Computed values

Q: What does PET-OMat-S (machine-learned potential) give for trigonal GaAlNP (P3m1) (P = 3 GPa)?
A: The mean atomic volume is 15.5 Å³ per atom.

Q: What does DFT (PBEsol) give for rhombohedral ordered NdAl0.5Ga0.5O3 (R-3) (ε_biax = +3% in the (0001) plane)?
A: The mean atomic volume is 11.3 Å³ per atom.

Task: estimate the MACE-MPA-0 (machine-learned potential) result for Cu2ZnHfSe4 (I-4).
Answer: mean atomic volume 23.7 Å³ per atom

Task: estimate the SevenNet-0 (machine-learned potential) result for tetragonal ordered InP0.5As0.25Sb0.25 (P-42m).
Answer: mean atomic volume 29.6 Å³ per atom

Task: estimate the GFN1-xTB (tight binding) result for β-Si3N4 (P63/m).
Answer: mean atomic volume 11.3 Å³ per atom
Experiment gives it a volume of 10.39 Å³/atom (150 K, diffraction).

Task: estimate the MACE-MPA-0 (machine-learned potential) result for orthorhombic InGaNSb (P2221) (remark: doubtful: it relaxed to a cell whose proportions differ from the given one's by over 8%).
Answer: mean atomic volume 21.7 Å³ per atom

Q: What does PBE+U give for pyrochlore Dy2Mn2O7?
A: The mean atomic volume is 11.4 Å³ per atom.

Task: estimate the DFT (r2SCAN) result for trigonal ordered Ge0.25Si0.75O2 (P312).
Answer: mean atomic volume 16.1 Å³ per atom

Task: estimate the PET-OMAD-S (machine-learned potential) result for GaAl2As2Sb (P3m1).
Answer: mean atomic volume 24.9 Å³ per atom

Task: estimate the DFT (PBE) result for monoclinic PdNiGe2 (P21/m) (ε_biax = +1.5% in the (010) plane).
Answer: mean atomic volume 15.3 Å³ per atom

Task: estimate the rev-vdW-DF2 result for monoclinic ordered SnS0.75Se1.25 (Cm) (ε_biax = -4.5% in the (010) plane).
Answer: mean atomic volume 23.5 Å³ per atom

Task: estimate the DFT (PBE) result for rhombohedral K2MoCl3Br3 (R3m) (ε_[0001] = -0.75%, uniaxial).
Answer: mean atomic volume 30.5 Å³ per atom

Q: What does DFT (PBEsol) give for monoclinic ordered W0.5Mo0.5N (Cc)?
A: The mean atomic volume is 9.9 Å³ per atom.

Task: estimate the GFN1-xTB (tight binding) result for rhombohedral ordered Ge0.2Si0.8 (R3m) (ε_[0001] = -1%, uniaxial).
Answer: mean atomic volume 22.3 Å³ per atom

Task: estimate the PET-OMat-S (machine-learned potential) result for cubic La2MgTl (Fm-3m).
Answer: mean atomic volume 31.4 Å³ per atom

Task: estimate the SevenNet-0 (machine-learned potential) result for Fe8CoNi3 (P-3m1).
Answer: mean atomic volume 10.4 Å³ per atom

Q: What does DFT (PBE) give for Ru6PbGe (P-6m2)?
A: The mean atomic volume is 15.1 Å³ per atom.

Q: What does PBE+D3(BJ) give for orthorhombic NbWMo2Se8 (Imm2) (ε_biax = +1.5% in the (010) plane)?
A: The mean atomic volume is 20.5 Å³ per atom.

Q: What does rigid-ion Morse (force field) give for cubic ZrSiO4 (F-43m)?
A: The mean atomic volume is 24.4 Å³ per atom.
When ZrSiO4 (I41/amd) is measured, the volume is 10.97 Å³/atom (diffraction).

Task: estimate the MACE-MPA-0+D3(BJ) (machine-learned potential) result for BaSrZr2O6 (Fm-3m).
Answer: mean atomic volume 14.9 Å³ per atom

Q: What does PET-MAD-S 1.6 (machine-learned potential) give for WMo3 (R-3m) (-2.4% uniaxial strain along [1-100])?
A: The mean atomic volume is 15.7 Å³ per atom.

Q: What does DFT (r2SCAN) give for NaYAsBr (R3m)?
A: The mean atomic volume is 27.4 Å³ per atom.

Q: What does DFT (PBEsol) give for tetragonal PbSb (P4/mmm)?
A: The mean atomic volume is 30.5 Å³ per atom.

Q: What does DFT-LDA give for rhombohedral ordered Si0.6Ge0.4 (R-3m)?
A: The mean atomic volume is 16.0 Å³ per atom.